Computed values

DFT-LDA predicts that the (11$\bar{2}$0) surface plane of MgCdSSe [P3m1, No. 156] (film thickness 8.4 Å) has an ionization energy of 6.28 eV.
PBE+D3(BJ) gives a (0001) film of SiO2 (about 7 Å thick, with Se for the outermost O) an ionization energy of 6.44 eV.
LAK gives an ultrathin sheet of iron chloride FeCl$_3$ an ionization energy of 8.15 eV.
DFT (PBE) gives the (001) surface plane of pyrite-type CdS$_2$ [Pa$\bar{3}$, No. 205] (film thickness 9.4 Å) an ionization energy of 4.93 eV.
r2SCAN+D3(BJ) predicts that an ultrathin sheet of SnSSe [Pm, No. 6] (1 ML) has an ionization energy of 6.40 eV.
DFT-LDA gives the (010) surface plane of monoclinic HfO$_2$ (film thickness 10.4 Å) an ionization energy of 3.71 eV.
revPBE predicts that the (11$\bar{2}$0) surface plane of Sn$_2$CGe [R3m, No. 160] (film thickness 5.9 Å) has an ionization energy of 4.23 eV.
DFT (PBEsol) predicts that the (11$\bar{2}$0) surface plane of indium gold antimonide InAuSb$_2$ [P3m1, No. 156] (film thickness 6.4 Å) has an ionization energy of 4.76 eV.
DFT (PBE) gives the (11$\bar{2}$0) surface plane of MgZn$_3$S$_2$Te$_2$ [P3m1, No. 156] (film thickness 4.2 Å) an ionization energy of 5.76 eV.
DFT-LDA gives an ultrathin sheet of WMoS$_2$Se$_2$ [Cm, No. 8] (2L) (remark: doubtful) an ionization energy of 5.38 eV.
DFT (PBEsol) predicts that the (001) surface plane of scheelite-type PbWO$_4$ (film thickness 6.0 Å) has an ionization energy of 7.22 eV.
DFT (PBE) predicts that the (11$\bar{2}$0) surface plane of PbCdSeTe [R3m, No. 160] (film thickness 6.4 Å) has an ionization energy of 4.90 eV.
Measurements on the (111) surface of Cu2O (Pn-3m) find an ionisation energy of 5.62 eV (cuprite, simple cubic, (111) face, 300 K, photoemission with 6 eV laser light). LAK gives the (111) surface plane of cuprite Cu$_2$O (film thickness 9.8 Å) an ionization energy of 4.89 eV.
r2SCAN meta-GGA predicts that the (001) surface plane of bismuth sulfide BiS$_2$ [C2/m, No. 12] (film thickness 22.0 Å) has an ionization energy of 5.26 eV.
PBE+D4 predicts that the (110) surface of CdZnTe2 [I-42d] (8.9 Å film) has an ionization energy of 4.89 eV.
PBE+D3 gives an ultrathin sheet of gallium sulfide GaS an ionization energy of 6.37 eV.
MS2 gives the (110) surface plane of tetragonal AgInSe$_2$ (film thickness 13.1 Å) an ionization energy of 5.71 eV.
DFT (PBEsol) predicts that the (10$\bar{1}$0) surface plane of 2H-SiC [P6$_3$mc, No. 186] (slab thickness 5.3 Å, H-passivated) has an ionization energy of 5.06 eV.
HSE06 hybrid DFT predicts that the (10-10) surface of w-BN [P63mc] (6.6 Å film) has an ionization energy of 6.48 eV.
PBEsol+D3(BJ) gives the (100) surface plane of In$_2$PBr [Pmn2$_1$, No. 31] (film thickness 4.1 Å) an ionization energy of 5.19 eV.
DFT (PBEsol) predicts that the (010) surface plane of lead tin sulfide PbSnS$_2$ [Amm2, No. 38] (film thickness 8.1 Å) has an ionization energy of 5.22 eV.
DFT (PBEsol) predicts that an ultrathin sheet of SnGeSe$_2$ has an ionization energy of 4.82 eV.
HSE06@PBE predicts that the (100) surface plane of InGa$_2$PAs$_2$ [Imm2, No. 44] (film thickness 6.1 Å) has an ionization energy of 5.38 eV.
DFT-LDA gives the (110) surface plane of alpha-Sn [Fd$\bar{3}$m, No. 227] (slab thickness 4.7 Å, H-passivated) an ionization energy of 5.01 eV.
rSCAN predicts that the (11$\bar{2}$0) surface plane of cadmium mercury telluride CdHgTe$_2$ [R3m, No. 160] (film thickness 4.7 Å) has an ionization energy of 5.51 eV.
DFT (PBE) predicts that the (11$\bar{2}$0) surface plane of barium sodium sulfide BaNa$_2$S$_2$ [P$\bar{3}$m1, No. 164] (film thickness 11.4 Å) has an ionization energy of 4.30 eV.
DFT (PBE) gives the (11-20) surface of Ga2PAs [R3m] (7.8 Å film) an ionization energy of 5.01 eV.
PBE0@PBE predicts that the (010) surface plane of aluminum gallium phosphide Al$_3$GaP$_4$ [Cm, No. 8] (film thickness 7.7 Å) has an ionization energy of 6.60 eV.
PBEsol+D3 gives an ultrathin sheet of indium gallium selenide InGaSe$_2$ [P3m1, No. 156] (2L) (remark: doubtful) an ionization energy of 5.40 eV.
DFT (PBEsol) gives the (11$\bar{2}$0) surface plane of indium aluminum nitride InAl$_3$N$_4$ [P3m1, No. 156] (film thickness 4.8 Å) an ionization energy of 5.28 eV.
HSE06@PBE gives the (010) surface of Ge2N2O [Cmc21] (8.8 Å film) an ionization energy of 7.47 eV.
DFT (PBE) gives the (100) surface plane of magnesium zinc oxide MgZnO$_2$ [Pmn2$_1$, No. 31] (film thickness 6.6 Å) an ionization energy of 5.78 eV.